| crystal | space group | case | theory | remark | result | lab value |
|---|---|---|---|---|---|---|
| Rb2CdPbTe4 | P4/nbm | - | HSE | - | calculated E$_{gap}$ 0.60 eV | - |
| InGa$_3$BAs$_5$ | R3m | - | PET-MAD-S 1.6 (machine-learned potential) | - | ΔE$_f$ -0.21 eV/atom | - |
| Pd$_6$AuCu | P4/mmm | uniaxial strain ε = +2.4% along [001] | EAM (force field) | - | volume per atom 14.8 Å³ per atom | - |
| Zn$_7$MgSe$_7$Te | P3m1 | - | HSE | - | volume per atom 24.2 Å³ per atom | - |
| CaMgPH | P6$_3$mc | - | GGA-PBEsol | - | ρ 2.195 g/cm³; avg. NN distance r$_{NN}$ 2.191 Å; cell length a 4.185 Å; c lattice constant 9.611 Å; first-shell ⟨d⟩ at the Mg site 1.892 Å | - |
| Cu$_2$NiSn | P4/nmm | at the lattice parameters of Ag$_2$NiSn | GGA-PBEsol | - | calculated E$_{gap}$ 0.00 eV | - |
| CoPt3 | C2/m | spins parallel | MS0 | - | net magnetic moment μ 0.66 μB/atom | Co0.25Pt0.75 (Pm-3m): saturation moment per atom 0.7 μB |
| C$_{10}$H$_{10}$Cl$_4$N$_2$Pt | C2/m | under an applied pressure of 6 GPa | r²SCAN+D3(BJ) | - | electron effective mass 1.91 mₑ | - |
| MgHg2ZnTe4 | I-4 | - | vdW-DF-C09 | - | Debye temperature from elastic wave velocities 152.0 K | - |
| Ta$_3$PdPt$_2$ | P4/mmm | - | PBEsol+DMFT | - | largest paramagnetic-state d-shell local moment at long times 0.013 μ_B; largest instantaneous d-shell moment m$_{inst}$ 0.835 μ_B; quasiparticle mass enhancement 1/Z 1.006 | - |
| Au$_8$Zn$_3$ | C2/m | - | r²SCAN+SOC | doubtful: it includes the strain energy of another functional's geometry | ΔE$_f$ -0.15 eV/atom | - |
| Sn$_7$Ge$_2$Si$_5$ | R3m | - | PET-OMAD-S (machine-learned potential) | - | ΔE$_f$ 0.12 eV/atom | - |
| V$_7$Co | Im$\bar{3}$m | - | r²SCAN-L | - | electronic DOS in a window of about ±0.2 eV centered on the Fermi energy 1.311 states/eV per atom | - |
| silver indium ditelluride | Pmc2$_1$ | - | GW (G0W0@HSE06) | - | calculated E$_{gap}$ 0.71 eV | AgInTe2 (chalcopyrite, I-42d): band gap 0.96 eV |
| Mg3In2O6 | R3m | - | SevenNet-l3i5 (machine-learned potential) | without LO-TO splitting | highest optical phonon frequency at Γ 638 cm⁻¹ | - |
| Zr$_3$ZnP | Cmcm | - | PET-MAD-S 1.6 (machine-learned potential) | doubtful: it relaxed to a cell whose proportions differ from the given one's by over 8% | bulk elastic modulus 116 GPa | - |